Computed values

HfS₆Sn₂ in C2/m by r2SCAN+D3(BJ) -> lattice constant a 13.39 Å, lattice constant b 3.641 Å, lattice constant c 8.757 Å, density 4.904 g/cm³, mean distance to the nearest neighbour 2.550 Å, β of the conventional cell 105.3 °
β-cristobalite SiO2 in I-42d, Bi substituting for Si, 12.5% Bi by HSE06 -> lattice constant a 5.054 Å, lattice constant c 7.645 Å, mean distance from the doped site to its 4 nearest neighbours 2.065 Å, change in volume per atom 5.897 %
B₂C₂Ca in I4/mcm by HSE06 -> lattice constant a 5.336 Å, lattice constant c 7.422 Å, density 2.695 g/cm³, mean distance to the nearest neighbour 1.765 Å, shortest distance between two atoms 1.523 Å; vs experiment: a = 5.373, c = 7.415 Å (X-ray powder diffraction)
AsGe₉S₉Se₈, free-standing 2D crystal, middle pair by r2SCAN -> lattice constant a 20.69 Å, lattice constant b 22.31 Å, height between the outermost atoms 3.360 Å, shortest distance between the two As atoms 4.026 Å
zircon-type O₄ScV in I4₁/amd, bismuth substitutional on scandium (Bi_Sc), site fraction 1/6 by HSE06 -> lattice constant a 6.876 Å, lattice constant c 6.140 Å, mean distance from the doped site to its 8 nearest neighbours 2.370 Å, change in volume per atom 3.724 %
Mo₃Nb₂Ta in P4/mmm by r2SCAN -> lattice constant a 3.217 Å, lattice constant c 9.653 Å, density 10.88 g/cm³, mean distance to the nearest neighbour 2.785 Å, shortest distance between two atoms 2.784 Å
As₂CoCr in Pmn2₁ by r2SCAN -> lattice constant a 3.674 Å, lattice constant b 5.267 Å, lattice constant c 6.251 Å, density 7.160 g/cm³, mean distance to the nearest neighbour 2.439 Å, shortest distance between two atoms 2.436 Å
In3Te4 in R-3m, Sc substituting for In (site 1 of 2), 8.33% Sc by r2SCAN+rVV10 -> lattice constant a 4.273 Å, lattice constant c 41.36 Å, mean distance from the doped site to its 6 nearest neighbours 2.962 Å, change in volume per atom 0.461 %
Cd₂Mg₂Se₃Te in Cm by HSE06 -> lattice constant a 14.47 Å, lattice constant b 4.369 Å, lattice constant c 7.522 Å
MnPRh in P-62m by r2SCAN -> lattice constant a 6.225 Å, lattice constant c 3.583 Å; vs experiment: a = 6.223, c = 3.585 Å (X-ray diffraction)
tetradymite-type Bi2Te2Se in R-3m by r2SCAN+rVV10 -> lattice constant a 4.303 Å, lattice constant c 30.85 Å; vs experiment: a = 4.281, c = 29.922 Å (powder X-ray diffraction)
Sr2IrPt3Ge4 in P-4m2 by r2SCAN -> lattice constant a 4.284 Å, lattice constant c 10.50 Å